Calculated properties

At the DFT (PBEsol) level, YFe5 (P6/mmm, no. 191) shows a volume of 13 Å³ per atom. Experimentally, YFe5 (P6/mmm) has a volume of 13.90 Å³/atom (diffraction).
At the rev-vdW-DF2 level, MoS2 (P2_1/m, no. 11) shows a volume of 18 Å³ per atom. In the lab, MoS2 (R3m) shows a volume of 17.73 Å³/atom (diffraction).
At the GFN1-xTB (tight binding) level, SnSiGe2 (P3m1) (+0.75% biaxial strain in the (0001) plane) shows a volume of 26 Å³ per atom.
At the PET-MAD-S 1.6 (machine-learned potential) level, SnSi2Ge3 (Cc, no. 9) shows a volume of 24 Å³ per atom.
According to DFT (PBE), CoNi2Si6 (P-3m1) has a volume of 13 Å³ per atom.
According to PBE+D3(BJ), ordered TaS0.5Se1.5 (R3m, no. 160) has a volume of 21 Å³ per atom.
According to r2SCAN meta-GGA, Rb2PbO2 (P2_12_12_1, no. 19) has a volume of 25 Å³ per atom.
According to MACE-MPA-0 (machine-learned potential), Pb2HfTiO6 (P4mm) has a volume of 14 Å³ per atom.
At the GFN1-xTB (tight binding) level, Ag7Cd (Cmmm) shows a volume of 19 Å³ per atom.
According to SevenNet-0 (machine-learned potential), ordered Hf0.5Ti0.5O2 (P-4m2, no. 115) has a volume of 11 Å³ per atom.
According to vdW-DF-C09, IrCu (Cmmm, no. 65) has a volume of 13 Å³ per atom.
At the RPBE level, Fe (Im-3m) (started as bcc) shows a volume of 12 Å³ per atom. When it is measured, the volume is 11.64 Å³/atom (10 K, diffraction).
According to DFT (PBEsol), ordered CdS0.5Se0.5 (P3m1, no. 156) has a volume of 26 Å³ per atom.
At the r2SCAN meta-GGA level, Pb2SnNb3O9 (P-3m1, no. 164) ((0001) biaxial strain, ε = -1.6%) shows a volume of 13 Å³ per atom.
According to DFT-LDA, Cs2LiGaH4F2 (C2/m, no. 12) has a volume of 15 Å³ per atom.
According to PBE+D3(BJ), Se3Cl2 (P2_1/c, no. 14) has a volume of 26 Å³ per atom.
According to DFT (PBEsol), cubic SrTiO3 has a volume of 12 Å³ per atom. In the lab, SrTiO3 (Pm-3m) shows a volume of 11.85 Å³/atom (diffraction).
According to DFT (PBEsol), AgCuS (Cmcm, no. 63) ((100) biaxial strain, ε = +1.5%) has a volume of 18 Å³ per atom. As measured, unstrained AgCuS (Cmcm) has a volume of 18.00 Å³/atom (diffraction).
At the MACE-MPA-0 (machine-learned potential) level, CaAuAs (P63/mmc) shows a volume of 23 Å³ per atom.
According to DFT (PBEsol), BaTiO3 (P63/mmc) has a volume of 13 Å³ per atom. In the lab, BaTiO3 (R3m) shows a volume of 12.84 Å³/atom (diffraction).
According to Stillinger-Weber (force field), Cd2ZnS3 (I-4m2) has a volume of 23 Å³ per atom.
At the PET-MAD-S 1.6 (machine-learned potential) level, VWN2 (Amm2, no. 38) (-1.5% [001] uniaxial strain) shows a volume of 9 Å³ per atom.
According to PET-OMat-S (machine-learned potential), ordered TiGe0.25Si1.75 (C2, no. 5) (+2.4% [001] uniaxial strain) has a volume of 15 Å³ per atom.
According to r2SCAN meta-GGA, In3GaN4 (P1) (Cm order with 42% unlike pairs) has a volume of 15 Å³ per atom.
According to PET-MAD-S 1.6 (machine-learned potential), In2GaAl3N6 (P3m1, no. 156) (external pressure of 10 GPa) has a volume of 12 Å³ per atom.
At the DFT (PBEsol) level, NiHgAl4 (R-3m, no. 166) shows a volume of 17 Å³ per atom.
According to DFT (PBEsol), Cu2SiO4 (I4_1/amd, no. 141) (+1.5% [001] uniaxial strain) has a volume of 11 Å³ per atom.
At the DFT (PBEsol) level, ScHf2Nb (Pmm2, no. 25) ((001) biaxial strain, ε = -1%) shows a volume of 21 Å³ per atom.
At the optB88-vdW level, rhombohedral double perovskite Ba2BiTaO6 (+2% [0001] uniaxial strain) shows a volume of 16 Å³ per atom.
According to SevenNet-l3i5 (machine-learned potential), Cu2AgSn2 (P3m1, no. 156) has a volume of 19 Å³ per atom.
At the rev-vdW-DF2 level, Cu3Fe3SSe5 (P3m1) (+3% biaxial strain in the (0001) plane) shows a volume of 20 Å³ per atom.
According to DFT (PBE), PbBi (R-3m, no. 166) has a volume of 32 Å³ per atom.